Crystal; Symmetry; System; Method; Remark; top zone-centre optical mode [cm⁻¹]; observed
CdSnAsSb; R3m; +4.5% uniaxial strain along [0001]; PET-OMat-S (machine-learned potential); without LO-TO splitting; 200; -
Pb2CaMoO6; C2/m; -; N12; without LO-TO splitting; 755; -
Al₃P₂As; I4̄m2; +0.5% biaxial strain in the (001) plane; GFN1-xTB (tight binding); without LO-TO splitting; 402; -
SnPb₇Si₄; P1; -; MACE-MPA-0 (machine-learned potential); without LO-TO splitting; 408; -
BiSI (bismuth sulfide iodide); P3m1; -; SevenNet-0+D3(BJ) (machine-learned potential); without LO-TO splitting; 218; BiSI (orthorhombic paraelectric, Pnma): highest zone-centre phonon = 285 cm⁻¹ (film, Raman)
33R-silicon carbide; -; -1.5% biaxial strain in the (0001) plane; r2SCAN; without LO-TO splitting; 983; unstrained SiC (3-layer polytype, F-43m): highest zone-centre phonon = 795 cm⁻¹ (Raman)
Ba₂Sr₂InGa₃Al₄; I4mm; +4.5% shear strain between [110] and [001]; MACE-MPA-0 (machine-learned potential); without LO-TO splitting; 226; -
AlPbTe₃; P3̄1m; -; rVV10; without LO-TO splitting; 223; -
AgBi₃S₆; P1̄; +0.8% uniaxial strain along [010]; optPBE-vdW; without LO-TO splitting; 305; -
Ge₅SSeTe₃; Cm; -1% biaxial strain in the (001) plane; PBEsol; without LO-TO splitting; 230; -
ordered Sr₀.₅Ba₀.₅O₂; C2; on the lattice of SrCaO4; PBEsol; "doubtful: this method may have relaxed the cell to another structure than the given one; without LO-TO splitting"; 992; -
ordered W₀.₅Mo₀.₅O₃; R3m; at 2 GPa; r2SCAN; without LO-TO splitting; 1074; -